crystal, symmetry, system, method, result, measured
cubic potassium molybdenum sulfide (KMo₂S₆), Fd3̄m, -, MACE-MPA-0 (machine-learned potential), wavenumber of the lowest-lying optical phonon at the Brillouin zone centre (negative if imaginary) -112.0 cm-1, -
InGa4P5, Imm2, -, DFT (PBE), average electron effective mass 0.09 m_0, -
hexagonal hafnium rhodium germanide (HfRhGe), P6̄2m, -, DFT (PBEsol), atomic volume 16.1 A^3/atom, -
cubic Fe-Al compound FeAl, Pm3̄m, "ε_biax = +1.6% in the (001) plane, all other strains zero", DFT (r2SCAN), electronic density of states near the Fermi level (within about 0.2 eV) 1.144 states/eV per atom; average Fermi velocity 3.195 10⁵ m/s; spin polarisation in the vicinity of the Fermi level -70.08 %; maximum atom-resolved spin moment 2.186 μ_B, unstrained FeAl (Pm-3m): ordered moment 0 μB (for Fe)
monoclinic magnesium zinc oxide (Mg₂Zn₃O₅), Cm, -, DFT (r2SCAN), ΔEf -2.16 eV atom⁻¹, -
cubic strontium hafnium titanium oxide (Sr₂HfTiO₆), Fm3̄m, "ε_biax = +2.4% in the (001) plane, all other strains zero", DFT (PBE), average in-plane stress (tensile positive) 8.473 GPa, -
trigonal indium gallium aluminum selenide (InGa₂AlSe₄), P3m1, biaxially strained by +2% in the (0001) plane, PBE+D4, average electron effective mass 0.09 m_0, -
tetragonal Au₃PTe₄, I4̄2m, -, DFT (r2SCAN), ΔEf 0.06 eV atom⁻¹, -
trigonal W₃MoS₃Se₅, P3m1, -, PBE+D3(BJ), a-axis length 3.231 Å; unit cell dimension c 25.07 Å; D_calc 8.344 g cm⁻³; mean nearest-neighbour (NN) spacing 2.472 Å, -
tetragonal Al₃PSb₂, I4̄m2, -, DFT (PBEsol), a-axis length 4.189 Å; unit cell dimension c 17.74 Å; D_calc 3.792 g cm⁻³; mean nearest-neighbour (NN) spacing 2.536 Å, -
SbAsV2O8, P1, -, PET-OMat-S (machine-learned potential), atomic volume 12.5 A^3/atom, -
cubic hafnium nitride (HfN), Fm3̄m, keeping the TiN lattice, DFT (PBEsol), mean nearest-neighbour (NN) spacing 2.105 Å; mean Hf-site bond distance (CN = 6) 2.105 Å, -